Calculated properties

HSE run on monoclinic Ag2S3Si [Cc], external pressure of 2 GPa finished: calculated electronic band gap = 2.60 eV
r²SCAN run on cubic Re3Sn [Pm-3n] finished: formation energy = 0.69 eV/atom
GGA-PBEsol run on Pb5Si3 [Amm2] finished: N(E) within ~0.4 eV of E_F = 0.421 states/eV per atom, highest Γ-point phonon frequency of the simulation cell = 445.8 cm⁻¹
GGA-PBEsol run on rhombohedral CsSTeY [R3m] finished: average volume per atom = 32.5 Å^3/atom
GGA-PBEsol run on 4H-SiC [P63mc], -1.5% biaxial strain in the (11-20) plane (remark: without LO-TO splitting) finished: highest-frequency Γ mode without LO–TO splitting = 938 cm⁻¹ [experiment: unstrained SiC (3C (zinc blende), F-43m): highest zone-centre phonon 797.5 cm⁻¹ (292 K, FTIR reflectance)]
LDA run on hexagonal NbNi2 [P6/mmm] finished: formation energy = -0.17 eV/atom
r²SCAN run on tetragonal Al3LaZn [I-4m2], using the LaZnGa3 cell parameters finished: ρ × λ parallel to the c axis = 32.28 10⁻¹⁶ Ω m²
HSE run on YGe3 [Pm-3m] finished: ν_VRH = 0.306, polycrystalline longitudinal sound velocity = 4.359 km s⁻¹, shear sound speed (polycrystalline) = 2.302 km s⁻¹, elastic Debye temperature θ_D = 282.9 K
r²SCAN+SOC run on SrMgZnGa2 [I-4m2], -0.75% biaxial strain in the (110) plane finished: average volume per atom = 21.7 Å^3/atom
GGA-PBEsol run on tetragonal PdSb3Zr2 [P-4m2] finished: formation energy = -0.65 eV/atom
MACE-MPA-0 (machine-learned potential) run on tetragonal Al3Mn2Ru [P4/mmm] finished: lowest zone-centre optic mode frequency (negative when imaginary) = 121.1 cm⁻¹
AM05 run on orthorhombic CuMo2Rh [Pmm2] finished: formation energy = 0.02 eV/atom
HSE run on ZrWIr6 [P4/mmm], on the lattice of TaWIr6 finished: N(E) within ~0.2 eV of E_F = 0.224 states/eV per atom
r²SCAN run on hexagonal PPdY [P63/mmc], (0001) plane strained biaxially by +2% (remark: without LO-TO splitting) finished: highest-frequency Γ mode without LO–TO splitting = 280 cm⁻¹
HSE run on tetragonal AsZr2 [I4/mmm], external pressure of 16 GPa finished: N(E) within ~0.2 eV of E_F = 0.424 states/eV per atom
r²SCAN run on monoclinic barium aluminum oxide [C2], uniaxial [001] strain of -3.6% finished: calculated lowest direct band-gap energy E_dir = 4.984 eV [experiment: unstrained BaAl2O4 (P63): band gap 5.8 eV (approximate)]